{"compound": "peretaite (CaSb4O4(SO4)2(OH)2·2H2O)", "method": "r2SCAN+rVV10", "cell volume per atom [Å³ per atom]": 11.8, "measured": "volume 12.06 Å³/atom (diffraction)"}
{"compound": "Bi2CoO3(SO4)", "space_group": "Pbcm, no. 57", "method": "r2SCAN+U+rVV10 shifted to the HSE06 gap", "static refractive index n(0)": 2.02, "electronic dielectric constant": 4.09, "real refractive index (589 nm)": 2.07, "zero-frequency electronic birefringence Δn(0)": 0.078, "589 nm birefringence": 0.088, "Abbe's number": 30}
{"compound": "Ti4Rh3Pt2", "space_group": "C2/m, no. 12", "method": "r2SCAN", "N_3d(E_F) of Ti in states/(eV·Ti atom)": 0.77, "N_4d(E_F) of Rh in states/(eV·Rh atom)": 0.24, "N_5d(E_F) of Pt in states/(eV·Pt atom)": 0.22}
{"compound": "Ti8PdCu3", "space_group": "P4/mmm, no. 123", "method": "r2SCAN", "plasma energy ħω_p [eV]": 3.00, "rms Fermi velocity ⟨v_F²⟩^(1/2) [×10⁵ m/s]": 3.57, "product of electrical resistivity ρ and carrier mean free path λ [×10⁻¹⁶ Ω m²]": 20.6, "minimum plasma frequency [eV]": 1.93, "maximum plasma energy ħω_p [eV]": 3.41, "ρλ product along the best axis [×10⁻¹⁶ Ω m²]": 15.8}
{"compound": "Na6IrO6", "space_group": "R-3, no. 148", "method": "r2SCAN shifted to the HSE06 gap", "static refractive index n(0)": 2.06, "electronic dielectric constant": 4.24, "real refractive index (589 nm)": 2.35, "zero-frequency electronic birefringence Δn(0)": 0.024, "589 nm birefringence": 0.029, "lowest photon energy with direct absorption coefficient α_dir ≥ 1 μm⁻¹ [eV]": 2.41}
{"compound": "BaCa3Br8", "space_group": "R-3m, no. 166", "method": "r2SCAN+rVV10", "CBM effective mass [m_0]": 0.84}
{"compound": "FeCo2RhN", "space_group": "P4/mmm, no. 123", "method": "r2SCAN", "number of 2p electrons per nitrogen atom in filled states": 4.4, "nitrogen 2p band centre (filled states only, Fermi level at zero) [eV]": -6.82}
{"compound": "BaSr2Mg2Ga2", "space_group": "R-3m, no. 166", "method": "r2SCAN", "density of states at the Fermi level [per eV per atom]": 0.48}
{"compound": "Ca4(CN2)N2", "space_group": "Pnma, no. 62", "method": "r2SCAN", "valence-band separation E_v1 − E_v2 [eV]": 0.00}
{"compound": "Ru5Rh4", "space_group": "I4/mmm, no. 139", "method": "r2SCAN", "ε_2^inter(3 eV)": 20, "ε_2^inter(5 eV)": 4.1}
{"compound": "CaPt2ZnAl", "space_group": "I-4m2", "method": "r2SCAN", "elastic tensor component C11 [GPa]": 127, "elastic tensor component C12 [GPa]": 80.5, "elastic tensor component C13 [GPa]": 105, "elastic tensor component C33 [GPa]": 182, "elastic tensor component C44 [GPa]": 30.5, "elastic tensor component C66 [GPa]": 32.0}
{"compound": "K2Cu3MgF12", "space_group": "R-3m", "method": "r2SCAN", "magnetic moment [Bohr magnetons per atom]": 0.08}
{"compound": "Sc6NiSi2", "space_group": "P-62m, no. 189", "method": "r2SCAN", "site-resolved magnetic moment (Ni) [μ_B]": 0.18, "site-resolved magnetic moment (Si) [μ_B]": -0.05}
{"compound": "C12H21ClN2O", "space_group": "P-1", "method": "r2SCAN+rVV10 shifted to the HSE06 gap", "real part of the refractive index at 589 nm with the electric field 19° off the b axis": 1.59, "principal refractive index at 589 nm (axis inclined 35° to c)": 1.76, "refractive index for 589 nm light polarised at an angle of 29° to the a-axis": 1.77}
{"compound": "Ir3Bi2S2", "space_group": "C2/m, no. 12", "method": "r2SCAN", "worst-axis ρ_0λ [×10⁻¹⁶ Ω m²]": 37.6}
{"compound": "Cs3(NH3)4F3", "space_group": "I-43d", "method": "r2SCAN", "magnitude of C_Q(N) [MHz]": 3.42, "highest zero-field quadrupole resonance frequency of the N nuclei [MHz]": 2.57, "electric field gradient V_zz at H [×10²¹ V/m²]": 3.19, "EFG asymmetry parameter η at the H site": 0.13, "magnitude of C_Q(H) [MHz]": 0.220, "highest zero-field quadrupole resonance frequency of the H nuclei [MHz]": 0.172}
{"compound": "SrSnTeO6", "space_group": "P-31c", "method": "r2SCAN", "calculated direct gap E_g^dir [eV]": 3.62, "calculated band gap in the presence of spin-orbit coupling [eV]": 3.51}
{"compound": "AuGeS", "space_group": "Pmn21", "method": "r2SCAN", "real permittivity ε′ at 633 nm": 7.1, "imaginary part of the dielectric constant at a wavelength of 633 nm": 14}
{"compound": "CsAgCaCl4", "space_group": "P21/m", "method": "r2SCAN+rVV10", "ΔH_f [eV/atom]": -2.04}
{"compound": "Y2B3C2", "space_group": "Cmmm", "method": "r2SCAN", "450 nm reflectance [%]": 29, "550 nm reflectance [%]": 31, "633 nm reflectance [%]": 37, "650 nm reflectance [%]": 38}
{"compound": "monazite-type calcium sulfate", "method": "r2SCAN", "elastic tensor component C11 [GPa]": 148, "elastic tensor component C12 [GPa]": 43.0, "elastic tensor component C13 [GPa]": 55.0, "elastic tensor component C22 [GPa]": 139, "elastic tensor component C23 [GPa]": 51.8, "elastic tensor component C33 [GPa]": 111}
{"compound": "Mg6InGa6", "space_group": "Immm, no. 71", "method": "r2SCAN", "mean Bader effective charge Q_B of Mg [e]": 1.39, "mean Bader effective charge Q_B of In [e]": -0.42, "mean Bader effective charge Q_B of Ga [e]": -1.28}
{"compound": "Sc2Ti3Sn4", "space_group": "P2_1/c, no. 14", "method": "r2SCAN", "d_NN(Ti–Sn) [Å]": 2.72, "d_NN(Sc–Sn) [Å]": 2.90}
{"compound": "CeRuB2", "space_group": "Pnma, no. 62", "method": "r2SCAN", "450 nm reflectance [%]": 50, "550 nm reflectance [%]": 49, "633 nm reflectance [%]": 51, "650 nm reflectance [%]": 51}